First-principles data

CeRu4Sb12 in Im-3 | revPBE+D3 | lattice constant a: 9.205 Å; vs experiment: a = 9.266 Å (X-ray diffraction)
half-Heusler yttrium platinum antimonide | BLYP | lattice constant a: 6.739 Å; vs experiment: a = 6.538 Å (MgAgAs type)
tetragonal CoF2 (cobalt(II) fluoride) in P4_2/mnm | BEEF-vdW | lattice constant a: 4.793 Å | lattice constant c: 3.246 Å; vs experiment: a = 4.699, c = 3.196 Å (rutile type)
orthorhombic TiOCl (titanium(III) oxychloride) in Pmmn | rVV10 | lattice constant a: 3.275 Å | lattice constant b: 4.019 Å | lattice constant c: 7.465 Å; vs experiment: a = 3.789 Å (orthorhombic layered, 293 K, powder x-ray diffraction, on the paper's own axes)
tetragonal Cd3As2 (cadmium arsenide) in I4_1/acd | HSE06+D3 | lattice constant a: 12.628 Å | lattice constant c: 24.781 Å; vs experiment: a = 12.653, c = 25.458 Å (centered tetragonal, single crystal, X-ray diffraction)
ThOTe in P4/nmm | vdW-DF-cx | lattice constant a: 4.118 Å | lattice constant c: 7.515 Å; vs experiment: a = 4.12, c = 7.56 Å (PbFCl type, X-ray diffraction)
rhombohedral CsYTe3O8 in R-3 | HSE | lattice constant a: 7.337 Å | lattice constant c: 29.214 Å; vs experiment: a = 7.377, c = 28.933 Å (298 K, diffraction)
AuCu3-type LaPd3 | B3LYP | lattice constant a: 4.291 Å; vs experiment: a = 4.228 Å (diffraction)
orthorhombic iodine in Cmce | vdW-DF2 | lattice constant a: 7.801 Å | lattice constant b: 4.855 Å | lattice constant c: 10.010 Å; vs experiment: a = 4.78, c = 9.77 Å (on the paper's own axes)
monoclinic TaPt3 in P2_1/m | revTPSS | lattice constant a: 4.868 Å | lattice constant b: 5.534 Å | lattice constant c: 9.272 Å | cell angle β: 100.63 degrees
epsilon-Cu3Sn in Cmcm | HSE06+D3 | lattice constant a: 5.279 Å | lattice constant b: 47.553 Å | lattice constant c: 4.279 Å; vs experiment: a = 5.519, b = 47.768, c = 4.332 Å (293 K, diffraction, on the paper's own axes)
Ti2GeC MAX phase in P6_3/mmc | r2SCANh | lattice constant a: 3.066 Å | lattice constant c: 12.941 Å; vs experiment: a = 3.078, c = 12.934 Å (298 K)
cubic Li2O (lithium oxide) in Fm-3m | vdW-DF3-opt2 | lattice constant a: 4.589 Å; vs experiment: a = 4.63 Å (cF12)
Cs2HgSe2 in Pbam | LAK | lattice constant a: 8.373 Å | lattice constant b: 10.507 Å | lattice constant c: 4.822 Å; vs experiment: a = 8.185, b = 10.33, c = 4.711 Å (100 K, diffraction, on the paper's own axes)
beta-K2SO4-type thallium selenate | revPBE (remark: it relaxed far from the starting structure) | lattice constant a: 8.119 Å | lattice constant b: 6.094 Å | lattice constant c: 17.865 Å; vs experiment: a = 7.927, b = 6.086, c = 10.934 Å (291 K, diffraction, on the paper's own axes)
CsNO3 in P31 | r2SCAN+rVV10 | lattice constant a: 10.722 Å | lattice constant c: 7.597 Å; vs experiment: a = 10.95, c = 7.716 Å (II (trigonal), 298 K)